Simulation summary

compound; symmetry; theory; E_form [eV per atom]; measured
BiTa3S6; #182; r2SCAN meta-GGA; -1.08; -
L12 VNi3; -; r2SCAN meta-GGA; -0.16; -
Ti3Ge2O10; Cmm2; HSE06 hybrid DFT; -2.56; -
GdSiBO5; P21/c; r2SCAN meta-GGA; -3.20; -
LuCu6Ta7O22; #5; r2SCAN+U; -2.54; -
NaSr2Ge2; #127; r2SCAN meta-GGA; -0.51; -
Cr3O5; #15; r2SCAN+U; -2.25; -
In7Se2S6; #225; r2SCAN meta-GGA; -0.60; -
Y3Ni2Be3Si3; Imm2; r2SCAN meta-GGA; -0.64; -
KU2S6; #155; r2SCAN meta-GGA; -1.37; -
TaN; P-62m; r2SCAN meta-GGA; -1.36; TaN (hexagonal): formation enthalpy = -1.3 eV/atom (298 K)
GdAu3O6; #59; HSE06 hybrid DFT; -0.93; -
GeSeS; #164; r2SCAN meta-GGA; -0.31; -
Pt3Si2; #11; r2SCAN meta-GGA; -0.57; -
Li4Ni3Ti2O9; #12; r2SCAN meta-GGA; -2.28; -
ScMgB4; #191; r2SCAN meta-GGA; -0.55; -
CrB4O6N; #186; r2SCAN+U; -2.41; -
InAlTe2ICl; #156; r2SCAN+rVV10; -0.79; -
K10Zn4Ge4Se3S14; #44; HSE06 hybrid DFT; -1.05; -
LiVAu6; #225; r2SCAN meta-GGA; -0.19; -
NdPdSb2; P4/nmm; r2SCAN meta-GGA; -0.93; -
Sr2WO4(O2); #14; r2SCAN+rVV10; -2.58; -
Pb4Sn2TaAsO13; #4; r2SCAN meta-GGA; -1.80; -
CaY3Te4; #221; r2SCAN+rVV10; -1.63; -
Mn3GeO8; #65; HSE06 hybrid DFT; -1.64; -
BaV2O6; #5; r2SCAN+U; -2.66; BaV2O6 (C222): formation enthalpy = -2280 kJ/mol (298 K, thermochemical tables)
La2AlI3; #164; DFT (PBEsol); -1.19; -
Ba2PbBi2; #71; r2SCAN+rVV10; -0.90; -
CeZr7O16; #111; r2SCAN meta-GGA; -3.66; -
CsBaCuO2; #62; r2SCAN+U; -1.81; -
ZrTe3; P21/m; r2SCAN+D4; -0.83; -
Y2Te3; Cmcm; optB86b-vdW; -1.42; -